[MACE-MPA-0 (machine-learned potential)] Al₂CoTi (Fm3̄m) (remark: doubtful: the cell is unstable against strain in DFT): bulk modulus = 144 GPa
[r2SCAN+rVV10] AgCo₅Ni₄ (P3m1) (remark: doubtful: it includes the strain energy of another functional's geometry): formation energy = 0.1 eV/atom
[DFT (PBE)] Al₃InSb₄ (Amm2): longest distance from Sb to its first shell of neighbours = 2.830 Å
[Tersoff (force field)] GeSi₃ (R3m): volume = 21 Å³/atom
[PET-OMat-S (machine-learned potential)] AgCoGe₂ (Pmn2₁): formation energy = 0.1 eV/atom
[LDA+U] grattarolaite (Fe₃O₇P) (R3m), biaxially strained by +1.2% in the (0001) plane (remark: not the ground state): net magnetic moment = 1.4 μB/atom
[DFT (PBEsol)] Ga₂STe (R3̄m): formation energy = -0.3 eV/atom
[DFT (r2SCAN)] Hf₂Pd (I4/mmm): volume = 19 Å³/atom; vs experiment: volume 19.48 Å³/atom (diffraction)
[DFT (PBEsol)] B2 RuTi: volume = 14 Å³/atom; vs experiment: volume 14.47 Å³/atom (diffraction)
[DFT (PBE)] Si₈Ti₃W₄Zr (Pm), under uniaxial strain of -1.5% in the [100] direction: volume = 15 Å³/atom
[CHGNet 0.3.0 (machine-learned potential)] AsIn (remark: without LO-TO splitting): highest zone-center phonon frequency = 125 cm-1; vs experiment: highest zone-centre phonon 221.8 cm⁻¹ (polycrystal, 295 K, micro-Raman)
[DFT (PBEsol)] Ba₂MnSb₄Ti (I4̄m2), strained +2.25% in shear between [110] and [001] (remark: doubtful): net magnetic moment = 0.4 μB/atom